Q: What does PBE+D3(BJ) give for ReVS4 in P-3m1, trigonal?
A: The electronic DOS in a window of about ±0.4 eV centered on the Fermi energy is 0.692 states/eV per atom, the electron spin polarization in an energy window around E_F is -5.13 % and the largest local magnetic moment (spin contribution) is 0.452 μ_B.

Experiment gives VOF3 (P21/c) a volume of 13.02 Å³/atom (183 K, diffraction).
Q: What does PBE+D3(BJ) give for VOF3 in P21/c?
A: The volume is 13.9 Å³/atom.

Q: What does PBE+D3(BJ) give for ZrSnSe4 in P-3m1 (+2.4% biaxial strain in the (0001) plane, other dimensions held) (remark: doubtful: the gap is so narrow that the bands may be inverted)?
A: The electron effective mass is 0.49 m_0.

Task: estimate the SevenNet-0 (machine-learned potential) result for HfTa2V4N7 in C2/m, monoclinic (remark: without LO-TO splitting).
Answer: highest-frequency Γ mode without LO–TO splitting 538 1/cm

Task: estimate the GGA-PBEsol result for LiNbO3 in R-3, rhombohedral (in the unit cell of LiAsO3).
Answer: electron effective mass 1.35 m_0

Task: estimate the GGA-PBE result for GeSi5N8 in I-4 (-1.5% biaxial strain in the (001) plane) (remark: doubtful).
Answer: orientationally averaged effective hole mass (harmonic average) 1.323 m_0 and elastic strain energy 4.926 meV atom⁻¹

Q: What does vdW-DF-cx give for Ba3Mo2O7 in I4/mmm, tetragonal (biaxially strained by -1% in the (110) plane)?
A: The volume is 14.3 Å³/atom.

Task: estimate the GW (G₀W₀@PBE) result for YInSi2O7 in C2, monoclinic.
Answer: calculated E_g (direct) 5.870 eV